DFT results

When the Pd-Ag-Cu-Al compound Pd₄AgCuAl₂ [R3̄m, rhombohedral] is calculated with EAM (force field) (remark: without LO-TO splitting), the highest phonon wavenumber at q = 0 (without LO–TO splitting) is 243 cm-1.

We ran r2SCAN on Ba₄NiAsO₈ [Cmmm, orthorhombic] and found that its enthalpy of formation is -2.36 eV/atom.

We ran PET-OMAD-S (machine-learned potential) on barium strontium mercury germanide (BaSrHgGe) [F4̄3m, cubic] and found that its polycrystalline shear modulus in the Voigt-Reuss-Hill approximation is 20.47 GPa, its Hill-averaged Young's modulus is 50.90 GPa, its second-order elastic constant C11 is 61.96 GPa, its second-order elastic constant C12 is 18.65 GPa, its second-order elastic constant C44 is 19.71 GPa and its Poisson's ratio (Hill) is 0.244.

We ran r2SCAN on an ultrathin sheet of Pb₂SeTe (remark: doubtful) and found that its ionization potential is 4.47 eV.

When Ag₂CuSiO₄ [I4̄, tetragonal] is calculated with AM05, the DOS within ~0.2 eV of EF is 0.855 states/eV per atom, the spin polarization near EF is -45.79 % and the largest atomic spin magnetic moment is 0.351 Bohr magnetons.

We ran PBEsol on Ge₅Si₅C₄ [R3m, rhombohedral] (under an applied pressure of 6 GPa) and found that its cell volume per atom is 14.0 A^3/atom.

When magnesium cadmium zinc selenide (MgCd₃Zn₂Se₆) [Cm, monoclinic] ((001) biaxial strain, ε = -1%) is calculated with r2SCAN, the maximum distance from Mg to its first-shell neighbors is 2.627 angstrom and the ε⊥ (normal to the (001) plane) is 1.136 %.

When Ta3N5 [Cmcm] is calculated with r2SCAN, the lattice constant a is 3.880 angstrom, the unit-cell parameter b is 10.28 angstrom, the lattice constant c is 10.31 angstrom, the theoretical density is 9.902 g/cm³, the mean nearest-neighbor separation is 1.998 angstrom and the shortest N–neighbor distance in the first coordination shell is 1.951 angstrom. Experiment gives it a = 3.893, b = 10.264, c = 10.264 Å (diffraction, on the paper's own axes) and a density of 9.85 g/cm³.

We ran B3LYP on Mg2Zn3S2Se3 [Imm2] and found that its cell volume per atom is 23.8 A^3/atom.

We ran PBEsol+SOC on VTiTaO6 [P42nm] and found that its largest atomic spin magnetic moment is 1.652 Bohr magnetons and its maximum magnitude of the site-projected orbital moment is 0.048 Bohr magnetons.

We ran vdW-DF3-opt1 on the Mg-Rh-Pd-Ag compound Mg₄RhPd₂Ag [R3̄m, rhombohedral] and found that its DOS within ~0.2 eV of EF is 0.416 states/eV per atom.

We ran PBEsol on cubic potassium hexachlorostannate(IV) [Fm3̄m, cubic] and found that its cell volume per atom is 27.1 A^3/atom. Experimentally, K2SnCl6 (Fm-3m) has a volume of 27.64 Å³/atom (diffraction).

We ran r2SCAN on BaSr3SeTe3 [Amm2] (+2% biaxial strain in the (010) plane) and found that its cell volume per atom is 38.8 A^3/atom.

We ran optB88-vdW on manganese diphosphide [P6/mmm, hexagonal] (remark: not the ground state; doubtful: this method may have relaxed the cell to another structure than the given one) and found that its cell volume per atom is 14.7 A^3/atom.

We ran r2SCAN on manganese cobalt germanide (Mn₂CoGe) [F4̄3m, cubic] and found that its bulk modulus is 128 GPa.

We ran AM05 on Cu6GaSb [Pmm2] (+4.5% shear strain between [001] and [100]) and found that its calculated electronic band gap is 0.00 eV.